DFT results

PET-OMAD-S (machine-learned potential) predicts that AlIn4Sb2As3 in R3m, rhombohedral has a C44 of 20.29 GPa, a νH of 0.297, a HV (empirical estimate) of 3.512 GPa, a longitudinal acoustic velocity (polycrystalline average) of 3.880 km/s, a transverse sound velocity vt of the polycrystalline aggregate of 2.084 km/s and a Debye temperature derived from elastic moduli of 224.0 K.

PW91 gives ordered Hf0.25Zr0.75N in P4/mmm, tetragonal a density of states at the Fermi level of 0.315 states/eV per atom.

r2SCAN predicts that a 2D slab of Bi5SbSeTe8 (+2% equibiaxial in-plane strain) has a valence band maximum below the vacuum level of 5.56 eV.

LDA predicts that TaLi7O6 in R3, rhombohedral has a harmonic average of the effective mass of holes over crystal directions of 1.123 m₀.

PBE+D3 gives 2H-GaAs a GH of 41.28 GPa, an isotropic Young's modulus in the Voigt–Reuss–Hill (VRH) scheme of 102.3 GPa, an energy relative to zinc blende of 12.60 meV per atom, a νH of 0.239 and a HV (empirical estimate) of 6.233 GPa. When GaAs (F-43m) is measured, the shear modulus is 48.7 GPa, the Young's modulus is 117 GPa and the Poisson's ratio is 0.24. When GaAs (zinc blende, F-43m) is measured, the microindentation hardness is 7.07 GPa (20 g load, PMT-3 microhardness tester).

SevenNet-0+D3(BJ) (machine-learned potential) predicts that Cu2ScAlO4 in C2/m has a cell volume per atom of 11.4 A^3/atom.

PBE gives CdAu3 in Pm-3m, cubic (remark: without LO-TO splitting) a highest phonon wavenumber at q = 0 (without LO–TO splitting) of 132 cm⁻¹.

PBE predicts that ordered Sn0.25Si0.75C in P-43m, cubic (under biaxial strain of -1% in the (111) plane) has a theoretical band gap of 1.69 eV.

PBEsol gives BiSc3O6 in R3, rhombohedral (+1.5% axial strain in the [0001] direction) a cell volume per atom of 12.6 A^3/atom.

PET-OMat-S (machine-learned potential) predicts that NbZr2Ge6 in C222, orthorhombic (remark: without LO-TO splitting) has a highest phonon wavenumber at q = 0 (without LO–TO splitting) of 245 cm⁻¹.

PET-OMAD-S+D3(BJ) (machine-learned potential) gives Ag3LiO2 in Ibam, orthorhombic (+3.38% shear, axes [010] and [001]) a strain energy Es of 1.322 meV per atom and a τ of 0.965 GPa.

PBEsol predicts that ordered In0.8Ga0.2As in Imm2, orthorhombic has a theoretical density of 5.544 g/cc, a mean nearest-neighbour (NN) spacing of 2.564 Å, a unit-cell edge length a of 4.245 Å, a lattice constant b of 21.24 Å, a c-axis length of 6.002 Å and a ⟨dNN⟩ (As site, 4-fold coordination) of 2.602 Å.

r2SCAN gives ordered Hg0.5Zn0.5Te in R3m, rhombohedral (+4.5% shear, axes [1-100] and [0001]) a theoretical smallest valence-to-conduction band gap at the same k-point of 0.258 eV.

PET-OMat-S (machine-learned potential) predicts that TiSiO4 in Cmmm, orthorhombic (under biaxial strain of -0.8% in the (010) plane) (remark: without LO-TO splitting) has a highest phonon wavenumber at q = 0 (without LO–TO splitting) of 843 cm⁻¹.

LDA predicts that SnPd3 in P-6m2, hexagonal has a cell volume per atom of 16.1 A^3/atom. Experimentally, SnPd3 (Pm-3m) has a volume of 15.71 Å³/atom (diffraction).

PBE gives Ga4ZnCdO8 in F-43m, cubic (using the CdZnIn4O8 cell parameters) (remark: doubtful) a harmonic average of the effective mass of holes over crystal directions of 1.971 m₀.

PBEsol predicts that GaAlSb2 in R3m (-2.25% uniaxial strain along [0001]) (remark: without LO-TO splitting) has a highest phonon wavenumber at q = 0 (without LO–TO splitting) of 325 cm⁻¹.

PBEsol predicts that WGeSi in P4mm, tetragonal has a ΔEf of -0.22 eV per atom.

PBE predicts that Cu6SnGe in Pmm2 (+3% uniaxial strain along [001]) has a cell volume per atom of 14.0 A^3/atom.

PBE predicts that Fe3Rh2Co3Ga2 in P4mm has a cell volume per atom of 12.5 A^3/atom.

PBE predicts that CoPtSi2 in Pmc21, orthorhombic (+2.4% axial strain in the [100] direction) has a maximum first-shell bond length around cobalt of 2.887 Å and a mean ε_trans of -0.754 %.

PBE gives In2BSb3 in P-3m1 (+2% biaxial strain in the (11-20) plane) a density of electronic states g(E) within roughly 0.2 eV on either side of the Fermi level of 0.448 states/eV per atom.

PBEsol gives Cd4SSeTe2 in P-42m, tetragonal an electron band mass of 0.05 m₀.

PBE predicts that Nb3Te4 in P63/m, hexagonal has a cell volume per atom of 26.5 A^3/atom. Measurements on Nb3Te4 (P63/m) find a volume of 25.69 Å³/atom (diffraction).